Calculations on neutral V_Rb in monoclinic rubidium carbodiimide (Rb2CN2) [C2/m, monoclinic] (35 atoms per supercell) with DFT-PBEsol yield a calculated max. energy gap near E_F of 3.062 eV and a calculated E_gap (HOMO-LUMO) of 0.000 eV. Calculations on rhombohedral Pd3NiSe6 [R3, rhombohedral] with DFT-r2SCAN (remark: doubtful) yield a density of electronic states g(E) within roughly 0.4 eV on either side of the Fermi level of 0.481 states/eV per atom. With HISS, we obtain for Co3Al [Fm-3m] a calculated band gap E_g of 0.00 eV. With rev-vdW-DF2, we obtain for monoclinic Ce6Ge3Br4Cl2 [C2/m, monoclinic] a spin polarisation of the electronic states near the Fermi level of 75.77 %, a largest local spin magnetic moment μ_spin of 0.828 μ_B and a Ce2GeBr2–Ce2GeCl2 mixing energy (P-3m1 endmembers as reference) of 2.456 meV atom⁻¹. Calculations on neutral V_Ba in tetragonal BaRh2Zn2 [I4/mmm, tetragonal] (25-atom supercell, elemental reference states) with DFT-PBEsol yield an E_form of 3.50 eV. With BLYP, we obtain for Pb substituting for Sb in CoNi2Sb [P4/mmm] (1 in 8) (remark: doubtful: it includes the strain energy of another functional's geometry) an energy of substitution of 0.98 eV. With DFT (LDA), we obtain for neutral V_Cd (site 3 of 3) in orthorhombic ordered Cd0.75Zn0.25Se0.75Te0.25 [Pmm2, orthorhombic] (32 atoms per supercell) (remark: doubtful) a total spin magnetic moment of the cell of 0.329 μ_B and a largest local spin magnetic moment μ_spin of 0.048 μ_B. With DFT (LDA), we obtain for neutral V_Au (12-fold site) in tetragonal CaAu6Ge2 [P4/mmm, tetragonal] (36 atoms per supercell) a density of electronic states g(E) within roughly 0.4 eV on either side of the Fermi level of 0.304 states/eV per atom. With DFT (LDA), we obtain for the (100) surface of Nb6MoRu [I4/mmm] (11.3 Å film) (remark: doubtful: it includes the strain energy of another functional's geometry) a surface energy γ of 2.89 J/m^2. With rev-vdW-DF2, we obtain for a (010) slab of monoclinic Sr2ScNbO6 [P2_1/c, monoclinic] (d_slab = 5.7 Å) an ionization energy of 5.09 eV. Calculations on Cu2ZnGeTe2Se2 [Fmm2] with DFT-r2SCAN yield an average distance between Se and its 4 nearest neighbours of 2.451 Å. Calculations on a (110) slab of triclinic LiInF3 [P-1, triclinic] (d_slab = 8.8 Å) with DFT-PBEsol yield a surface energy γ of 0.74 J/m^2. Calculations on HfZr3 [Pmm2] with r²SCAN+SOC yield a density of electronic states g(E) within roughly 0.4 eV on either side of the Fermi level of 0.973 states/eV per atom. Calculations on InAlGa2As2P2 [Pm] with DFT-HSE06 yield an InGa3As2P2–InAl3As2P2 mixing energy (Pmm2 endmembers as reference) of 0.537 meV atom⁻¹. With DFT-PBEsol, we obtain for orthorhombic YbCeSe3 [Cmcm, orthorhombic] a lattice parameter along the a axis of 3.978 Å, a cell parameter along the b axis of 13.15 Å, a cell parameter along the c axis of 9.613 Å, a mass density of 7.263 g/cm³, a ⟨d_NN⟩ of 2.796 Å and a closest atom–atom distance of 2.723 Å. As measured, it has a = 4.023, b = 13.065, c = 9.885 Å (on the paper's own axes). Calculations on a (110) slab of cubic HfRhCuZn [F-43m, cubic] (d_slab = 6.6 Å) with DFT-PBEsol yield a surface energy γ of 1.75 J/m^2. With r²SCAN+SOC, we obtain for Pb_Zr in monoclinic ZrTi2TaN4 [P2/m, monoclinic] (on 1 of 4 sublattice sites) a density of electronic states g(E) within roughly 0.4 eV on either side of the Fermi level of 0.404 states/eV per atom. With DFT-r2SCAN, we obtain for the (100) surface of BaCaZnP2 [Cmc21] (8.3 Å film) a conduction band minimum below the vacuum level of 2.36 eV. With PBEsol+DMFT, we obtain for WCr4 [I4/m] a largest long-lived d-shell local moment in the paramagnetic state of 0.106 μ_B, a maximum instantaneous local moment of a d shell of 1.929 μ_B and a mass enhancement m*/m of 1.227. Calculations on neutral V_Ge (site 2 of 2) in rhombohedral Ge2BiGaTe5 [R3m, rhombohedral] (36 atoms per supercell) with DFT-HSE06 yield a density of electronic states g(E) within roughly 0.4 eV on either side of the Fermi level of 0.254 states/eV per atom. Calculations on Pt_Cu (site 3 of 3) in orthorhombic ordered YCu2Sn0.5Ge1.5 [C222, orthorhombic] (on 1 of 12 sublattice sites) with DFT-HSE06 yield an energy of substitution of -1.33 eV. With HISS, we obtain for a (311) slab of L12 PtNi3 (d_slab = 5.4 Å) a magnetic moment of 0.80 μB/atom. Calculations on triclinic BaIrPtS5O [P1, triclinic] with SevenNet-0 (machine-learned potential) yield a Hill shear modulus of 14.23 GPa, a Young's modulus (Voigt–Reuss–Hill average) of 39.05 GPa, a highest zone-center phonon frequency of the computed cell of 570.0 cm⁻¹, a VRH Poisson's ratio of 0.372, an isotropic aggregate V_P of 3.473 km s⁻¹ and a shear sound speed (polycrystalline) of 1.568 km s⁻¹. With r²SCAN+rVV10, we obtain for As_Te (next to 2 Mn and 1 Ti) in a sheet of Ti2MnTe6 (on 1 of 18 sublattice sites) a density of electronic states g(E) within roughly 0.4 eV on either side of the Fermi level of 0.354 states/eV per atom and a largest local spin magnetic moment μ_spin of 3.582 μ_B.